First-principles data

crystal; space group; case; experiment; method; remark; calculated band gap [eV]
rutile MgF2; P42/mnm; +1% biaxial strain in the (001) plane; unstrained MgF2 (P42/mnm): optical gap = 11.8 eV (single crystal, approximate one-photon absorption edge); HSE06@PBE; -; 9.03
ordered Hf0.5Ti0.5O2; Pmmm, no. 47; ε_[100] = -3.6%, uniaxial; Hf0.5Ti0.5O2 (orthorhombic, Pbcn): optical gap = 3.42 eV (film, annealed, indirect allowed transition, XPS Hf:Ti 0.38:0.62, optical absorption); r²SCANh; -; 3.19
B1 magnesium sulphide; -; ε_[001] = -1%, uniaxial; -; GW (G0W0 from PBE); -; 4.19
Ni2PtGeSi2; Pmm2, no. 25; P = 16 GPa; -; LDA; -; 0.00
GaAuS2; P-6m2, no. 187; -; -; HSE06; -; 0.00
Y2ScInN4; Cm; -2% biaxial strain in the (001) plane; -; PBE0+D3(BJ)-ATM; -; 2.69
Sr3Ti2SnO9; P4/mmm; -1.2% uniaxial strain along [100]; -; PBEsol; -; 1.78
ordered Ge0.875Si0.125; Cmm2, no. 35; -; -; HSE03; -; 0.43
MoReSn2S8; P3m1; +2.4% uniaxial strain along [11-20], other dimensions held; -; PBE+D3(BJ); -; 0.00
Pt3SSe5; P3m1, no. 156; ε_[11-20] = -0.5%, uniaxial; -; rev-vdW-DF2; -; 0.00
WNb3O8; P2/m, no. 10; ε_[010] = -3%, uniaxial; -; r²SCAN; -; 0.00
ordered Ge0.5Si0.5C; P3m1, no. 156; biaxially strained by +2% in the (0001) plane; -; HSE06; -; 2.73
NiPtSi2; Pmn21, no. 31; ε_[100] = +2%, uniaxial; -; PBEsol; -; 0.00
AuInSnO4; Pmc21; -; -; PBE; -; 0.00
LiNbO3-type nickel(II) titanate; -; -; -; mBJ; -; 2.70
Bi2RbCsF8; P2/m, no. 10; -; -; PBE0@PBE; doubtful: the k-points may have missed a band edge, or a crossing of bands; 6.86
GaBiO3; I4/mcm, no. 140; P = 9 GPa; -; HSE06@PBE; -; 2.55
ordered WS1.25Se0.75; P3m1, no. 156; -1.5% biaxial strain parallel to (0001), zero out-of-plane strain; -; PBE+D3(BJ); -; 0.73
beta-Si3N4; P63/m; +1.6% uniaxial strain along [0001], other dimensions held; unstrained Si3N4 (amorphous): band gap = 5.0 eV (stoichiometric); HSE06@PBE; -; 5.38
titanium mononitride; Fm-3m, no. 225; lattice parameters set to InN values; unstrained TiN (rock-salt (B1), Fm-3m): band gap = 0 eV (a metal, no gap); r²SCAN; -; 0.00
ordered Sn0.5Ge0.5Te; -; 2D form, both in-plane lattice constants changed by +2%; -; LDA; -; 0.82
SnZnPAs; P3m1, no. 156; -; -; HSE06; -; 0.57
zirconium(IV) sulfide; Fm-3m, no. 225; -; ZrS2 (phase not stated): band gap = 1.68 eV (single crystal, 298 K, indirect, E perpendicular to c, optical transmission); HSE06; -; 0.60
ZrCaSb2; R-3m, no. 166; -; -; TPSS; -; 0.00
stannite-type CZGSe; -; -; Cu2ZnGeSe4 (phase not stated): band gap = 1.57 eV (300 K, direct, average or recommended value); WC; -; 0.00
ordered AlSb0.25As0.75; P-43m, no. 215; -; -; PBEsol+D3(BJ); -; 0.61
GeBi4Te7; P-3m1, no. 164; -; band gap = 0.21 eV (powder, temperature dependence of resistivity in the intrinsic region); LDA; -; 0.26
CsPbCl3; R3m; -; -; HSE06@PBE; -; 2.48
VTaO5; P21/m, no. 11; -; -; PBE+D3(BJ); -; 1.78
VBiAs2Cl2; Pm, no. 6; lattice parameters set to LuVAs2Cl2 values; -; r²SCAN+rVV10; -; 0.00
BaCaZr2O6; P4/mmm; -; -; PBE; -; 3.31
TaSiC2; P3m1, no. 156; biaxially strained by +2.25% in the (0001) plane; -; PBEsol; -; 0.00